DFT results

Within HSE, AgInTe2 (silver indium telluride) (#115) (remark: doubtful: it includes the strain energy of another functional's geometry) is found to have a formation energy of -0.41 eV atom⁻¹. When AgInTe2 (I-42d) is measured, the formation enthalpy is -115.1 kJ/mol, or -0.2982 eV/atom (powder, 298 K, solid-state EMF at 420-489 K).

Within GGA-PBEsol, emplectite (CuBiS2) is found to have a calculated direct gap Eg,dir of 0.640 eV. When CuBiS2 (Pnma) is measured, the band gap is 1.65 eV.

MgZnTe2 (P-4m2) (+1.5% biaxial strain in the (100) plane) was studied in LDA, where its elastic strain energy equals 3.222 meV atom⁻¹ and its mean in-plane stress (negative in compression) equals 1.246 GPa.

the Ca-Zn-Al compound CaZn3Al (#107) (constrained to the SrZn3Al lattice) was studied in HSE, where its calculated bandgap equals 0.00 eV.

HgAl4As4Se (#160) was studied in LDA, where its calculated bandgap equals 1.03 eV.

Cs3RbBr4 (Cmmm) (+2% uniaxial strain along [001]) was studied in r²SCAN, where its frequency of the lowest Γ-point optical mode (negative values denote imaginary frequencies) equals 23.54 cm^-1, its average high-frequency dielectric constant equals 2.432 and its polarization-averaged long-wavelength refractive index equals 1.559.

Within DD-PBE0, TaGaOCl4 (#5) is found to have a calculated bandgap of 3.25 eV.

Within r2SCAN+D3(BJ), Nb4SiGe3Se4 (I-42m) is found to have a mean atomic volume of 18.8 A^3/atom.

SrCaAuP (strontium calcium gold phosphide) (#216) was studied in r²SCAN, where its mean atomic volume equals 24.7 A^3/atom.

gamma TiAl was studied in MS1, where its formation energy equals -0.43 eV atom⁻¹. In experiments on it, the formation enthalpy is -72.7 kJ/mol, or -0.377 eV per atom.

TlCu3O2 (thallium copper oxide) (#3) (5 GPa) was studied in r²SCAN (remark: doubtful: two programs disagree under PBEsol), where its a-axis length equals 4.170 Å, its unit-cell edge length b equals 4.052 Å, its d_min(Tl–first shell) equals 2.650 Å and its maximum first-shell Tl–neighbour separation r_max equals 2.826 Å.

CsRbNaAlH6 (#216) (-1% isotropic strain within the (001) plane) was studied in HISS, where its calculated bandgap equals 3.80 eV.

Within PET-OMat-S (machine-learned potential), InScCu2O2Te2 (#99) (10 GPa) (remark: without LO-TO splitting) is found to have a top zone-centre optical mode of 541 cm^-1.

Within PBEsol+SOC, the Y-Zr-Zn compound YZrZn2 (#123) is found to have an electronic DOS in a window of about ±0.2 eV centered on the Fermi energy of 0.862 states/eV per atom and a ⟨vF⟩ of 2.359 10⁵ m/s.

Within PET-OMAD-S (machine-learned potential), Sr2RuGa (R3m) (at 4.5 GPa) is found to have a frequency of the lowest Γ-point optical mode (negative values denote imaginary frequencies) of 94.55 cm^-1.

r-BN (#160) (+1.5% isotropic strain within the (0001) plane) was studied in rev-vdW-DF2, where its calculated bandgap equals 3.97 eV. When unstrained BN (3-layer polytype, R3m) is measured, the optical gap is 5.95 eV (8 K, micro-photoluminescence).

Within GGA-PBEsol, MgPtSi (magnesium platinum silicide) (#216) (remark: without LO-TO splitting) is found to have a top zone-centre optical mode of 309 cm^-1.

the W-Al compound WAl5 (#155) was studied in AM05, where its mean atomic volume equals 15.1 A^3/atom.

Within r²SCAN, the Ti-Fe-Ni compound Ti8Fe3Ni (#89) is found to have a mean atomic volume of 14.9 A^3/atom.

Within GGA-PBEsol, Ge3SSeTe (#8) is found to have a S-wave velocity of the polycrystalline material of 2.381 km s⁻¹ and a Debye temperature (elastic) of 277.8 K.

Within HSE12s, Cd3PbSn2Se4Te2 (#5) is found to have a mean atomic volume of 27.2 A^3/atom.

Ba4BiTe2Br (#139) was studied in GAM (remark: doubtful), where its static dielectric constant κ equals 17.1.

the Ti-Os compound Ti3Os (#71) was studied in WC, where its electronic DOS in a window of about ±0.2 eV centered on the Fermi energy equals 1.119 states/eV per atom and its ⟨vF⟩ equals 2.652 10⁵ m/s.

Mg3ZnGe2O8 (#166) was studied in rigid-ion Morse (force field), where its S-wave velocity of the polycrystalline material equals 4.268 km s⁻¹ and its Debye temperature (elastic) equals 651.4 K.